We ran PET-OMAD-S (machine-learned potential) on Zr<sub>2</sub>HfC<sub>2</sub>N (space group P-3m1, #164) and found that its enthalpy of formation is -1.36 eV atom⁻¹.
When Fe2Si (space group P-3m1) (+1% biaxial strain in the (0001) plane) is calculated with r²SCAN, the magnetic moment is 1.23 μB/atom.
We ran evGW@r2SCAN on fluorine (space group P6<sub>3</sub>/m, #176) (at 4 GPa) and found that its calculated bandgap energy is 13.25 eV.
When AlPdAu6 (space group I4/mmm) (on the lattice of MgPdAu6) is calculated with PET-OMat-S (machine-learned potential) (remark: without LO-TO splitting), the highest optical phonon frequency at Γ is 187 cm^-1.
We ran HSE06+D3(BJ) on ordered InSbS<sub>1.5</sub>Se<sub>1.5</sub> (space group R3m, #160) (+2% biaxial strain in the (0001) plane, other dimensions held) and found that its calculated bandgap energy is 1.26 eV.
When AgZn2GaSe4 (space group I-42m) (+2.4% uniaxial strain along [110], other dimensions held) is calculated with Hartree-Fock, the calculated E<sub>g</sub> (direct) is 7.792 eV.
We ran GGA-PBEsol on Cd<sub>2</sub>MgS<sub>2</sub>Te (space group I-4m2, #119) and found that its enthalpy of formation is -0.77 eV atom⁻¹.
When NaC<sub>2</sub>S<sub>2</sub> (space group C2/m, #12) is calculated with r²SCAN, the lowest q = 0 optical phonon frequency ν<sub>opt</sub> (minus sign if imaginary) is 77.59 cm^-1, the ε<sub>∞</sub> (isotropic average) is 4.497 and the directionally averaged long-wavelength refractive index is 2.121.
We ran GGA-PBEsol on Pt<sub>10</sub>InSn (space group C2/m, #12) and found that its enthalpy of formation is -0.22 eV atom⁻¹.
We ran HISS on OCl2 (space group I41/amd) and found that its calculated bandgap energy is 3.76 eV.
We ran LAK on NiAs-type niobium monosulfide (space group P6<sub>3</sub>/mmc, #194) and found that its cell volume per atom is 16.4 Å³ per atom. In experiments on it, the volume is 15.42 Å³/atom (diffraction).
We ran r2SCAN+rVV10 on Rb<sub>2</sub>ZnGeSe<sub>4</sub> (space group I-42m, #121) and found that its cell volume per atom is 27.5 Å³ per atom.
When WPt3 (space group Pmmm) is calculated with r²SCAN, the N(E) within ~0.2 eV of E<sub>F</sub> is 0.606 states/eV per atom, the average electron speed at the Fermi level is 6.019 10⁵ m/s, the direction-averaged Drude plasma frequency is 6.693 eV and the orientation-averaged ρλ product is 7.624 10⁻¹⁶ Ω m².
When MgZn3S3Se (space group R3m) is calculated with AM05, the calculated E<sub>g</sub> (direct) is 1.709 eV.
We ran r²SCAN on HfTiTa4 (space group F-43m) and found that its density ρ is 13.60 g cm⁻³, its mean distance to the closest neighbouring atom is 2.892 Å, its lattice parameter a is 7.742 Å and its mean distance between the titanium site and the 16 closest atoms is 3.246 Å.
We ran HSE on ZnGa<sub>2</sub>Te<sub>2</sub>Se<sub>2</sub> (space group C2, #5) and found that its highest Γ-point phonon frequency of the simulation cell is 239.4 cm^-1.